DFT results

DFT (LDA) run on monoclinic silver hafnium tungsten oxide Ag2HfWO6 (space group C2, #5) finished: calculated E_gap = 1.3 eV
GFN1-xTB (tight binding) run on rhombohedral magnesium gallium oxide (space group R3m, #160) finished: elastic Debye temperature θD = 454.8 K
DFT (PBEsol) run on HfTiN2 (space group P4/mmm), -1% biaxial strain in the (001) plane finished: minimum optical phonon frequency ω_min at the Γ point (imaginary modes negative) = 211.3 cm-1
PET-OMAD-S+D3(BJ) (machine-learned potential) run on cubic calcium magnesium silicide CaMg7Si4 (space group P-43m, #215) finished: minimum optical phonon frequency ω_min at the Γ point (imaginary modes negative) = 142.6 cm-1
DFT (PBE) run on orthorhombic barium calcium titanium oxide BaCa2Ti3O9 (space group Cmmm, #65) finished: conduction-band effective mass = 0.58 m_0
PET-OMat-S (machine-learned potential) run on hexagonal intermetallic Mg2Cu (space group P6222, #180) finished: volume per atom = 18 A^3/atom [experimental value: Mg2Cu (Fddd): volume 18.22 Å³/atom (diffraction)]
DFT (PBEsol) run on trigonal ordered Cd0.5Hg0.5S0.5Te0.5 (space group P3m1, #156), +1.6% equibiaxial strain in (0001), other strain components zero finished: minimum optical phonon frequency ω_min at the Γ point (imaginary modes negative) = 24.69 cm-1
DFT (PBEsol) run on W2RhCo5 (space group Amm2) finished: magnetic moment = 0.2 μB per atom
DFT (PBEsol) run on 6H-zinc monoselenide (space group P63mc, #186) finished: volume per atom = 22 A^3/atom [experimental value: ZnSe (F-43m): volume 22.76 Å³/atom (diffraction)]
TASK run on Mo2SeTe3 (space group P3m1) finished: calculated smallest direct gap = 0.835 eV
DFT (PBEsol) run on orthorhombic ordered Ge0.25Si0.75O2 (space group Cmmm, #65), -1.6% (001) biaxial strain finished: conduction-band effective mass = 0.44 m_0
MS2 run on In3ScN4 (space group Pc) finished: volume per atom = 15 A^3/atom
DFT (LDA) run on Ba2CaSn3O9 (space group Cmmm) finished: conduction-band effective mass = 0.16 m_0
r2SCAN+rVV10 run on BiMnTe3 (space group C2/m) (remark: doubtful: it includes the strain energy of another functional's geometry) finished: E_f = -0.2 eV/atom
rigid-ion Morse (force field) run on rhombohedral barium titanium oxide, at 10 GPa (remark: doubtful) finished: volume per atom = 12 A^3/atom [experimental value: BaTiO3 (R3m) at ambient pressure: volume 12.84 Å³/atom (diffraction)]
DFT (r2SCAN) run on cubic intermetallic Ag3Zn (space group Pm-3m, #221), in the unit cell of Pt3Zn finished: average DOS within approximately ±0.2 eV of the Fermi level = 0.244 states/eV per atom, mean magnitude of the group velocity on the Fermi surface = 13.15 10⁵ m/s
PBE+D3(BJ) run on orthorhombic AlB3As4 (space group Imm2, #44) finished: average DOS within approximately ±0.2 eV of the Fermi level = 0.066 states/eV per atom
SevenNet-l3i5 (machine-learned potential) run on trigonal platinum nickel hafnium silicide PtNi3HfSi (space group P3m1, #156) finished: minimum optical phonon frequency ω_min at the Γ point (imaginary modes negative) = -54.63 cm-1
DFT (r2SCAN) run on orthorhombic intermetallic YZr2Ni3Al3 (space group Ima2, #46) (remark: doubtful: it includes the strain energy of another functional's geometry) finished: E_f = -0.7 eV/atom
MACE-MPA-0 (machine-learned potential) run on TiWO5 (space group I4mm) (remark: without LO-TO splitting) finished: maximum zone-center phonon frequency (no LO-TO splitting) = 919 cm-1
DFT (PBEsol) run on monoclinic vanadium niobium oxide VNbO4 (space group P21/c, #14) finished: average DOS within approximately ±0.4 eV of the Fermi level = 0.443 states/eV per atom, spin polarization around the Fermi energy = 70.20 %, largest local spin magnetic moment μ_spin = 1.296 Bohr magnetons
Tersoff (force field) run on alpha-cristobalite silicon(IV) oxide, at 2.5 GPa finished: volume per atom = 14 A^3/atom [experimental value: SiO2 (P41212) at ambient pressure: volume 14.36 Å³/atom (301 K, diffraction)]
PW91 run on tetragonal ordered Hf0.5Ti0.5O2 (space group P4/nbm, #125), initially P4/nbm finished: calculated E_gap = 2.9 eV [experimental value: Hf0.5Ti0.5O2 (orthorhombic, Pbcn): optical gap 3.42 eV (film, annealed, indirect allowed transition, XPS Hf:Ti 0.38:0.62, optical absorption)]
revTPSS run on orthorhombic FeCaOS (space group Cmc21, #36) finished: magnetic moment = 0.0 μB per atom
PET-OMAD-S (machine-learned potential) run on rhombohedral intermetallic Au2In3Ag (space group R3m, #160) finished: minimum optical phonon frequency ω_min at the Γ point (imaginary modes negative) = 26.88 cm-1
DFT (PBEsol) run on orthorhombic intermetallic Fe3Co (space group Cmmm, #65), [100] axis strained uniaxially by -0.8% finished: magnetic moment = 2.2 μB per atom [experimental value: unstrained Fe0.75Co0.25 (alloy, Im-3m): saturation moment per atom 2.45 μB (magnetization)]
SevenNet-l3i5 (machine-learned potential) run on CrMnSb2 (space group Pnnm) finished: minimum optical phonon frequency ω_min at the Γ point (imaginary modes negative) = 40.39 cm-1
DFT (PBE) run on trigonal WSSe (space group P-3m1, #164) finished: calculated smallest direct gap = 1.766 eV [experimental value: WSSe (alloy, P63/mmc): optical gap 1.77 eV (1 layer, micro-photoluminescence peak)]
DFT (PBE) run on GeSi5 (space group Pmma) finished: minimum optical phonon frequency ω_min at the Γ point (imaginary modes negative) = 82.49 cm-1
DFT (PBE) run on trigonal gadolinium yttrium oxide GdYO3 (space group P3m1, #156), in the unit cell of LaYO3 finished: largest local spin magnetic moment μ_spin = 6.774 Bohr magnetons
DFT (r2SCAN) run on orthorhombic intermetallic CrFeRh2 (space group Pmmm, #47) finished: average DOS within approximately ±0.4 eV of the Fermi level = 1.046 states/eV per atom, spin polarization around the Fermi energy = 2.95 %, largest local spin magnetic moment μ_spin = 3.083 Bohr magnetons
DFT (PBEsol) run on Zr7P4O8 (space group P-1) finished: volume per atom = 16 A^3/atom